Ba2SrMoO6 (Fm-3m, no. 225) by r2SCAN meta-GGA → crystal density 5.79 g/cm^3, decomposition energy (negative if stable) 24 meV per atom, cohesive energy Ec 5.70 eV/atom
Ti3IrN (Pm-3m, no. 221) by r2SCAN meta-GGA → formation energy -1.2 eV/atom
AsO2Cl3 (Cc, no. 9) by r2SCAN+D4 → cell volume per atom 24 A^3/atom
ScTa2CoB4 (Immm) by r2SCAN meta-GGA → cell volume per atom 12 A^3/atom
LuFe2O4 (R-3m) by r2SCAN+U → cell volume per atom 12 A^3/atom [measured: volume = 12.34 Å³/atom (diffraction)]
KNaZnGe (Pmmn, no. 59) by HSE06 hybrid DFT → theoretical band gap 0.4 eV
Rb3MnBr5 (I4/mcm, no. 140) by r2SCAN+U+rVV10 → formation energy -1.8 eV/atom
CdGe2O5 (C2/c, no. 15) by r2SCAN meta-GGA → theoretical smallest direct gap 2.49 eV
Cs2KTlCl6 (Fm-3m, no. 225) by HSEsol → total magnetic moment per atom 0.0 μB per atom
B2SO6 (C2) by HSE06 hybrid DFT → theoretical smallest direct gap 8.70 eV
cristobalite-type boron phosphate by r2SCAN+rVV10 → formation energy -2.5 eV/atom
K2SrP4O12 (I-4, no. 82) by r2SCAN meta-GGA → cell volume per atom 15 A^3/atom [measured: volume = 14.74 Å³/atom (296 K, diffraction)]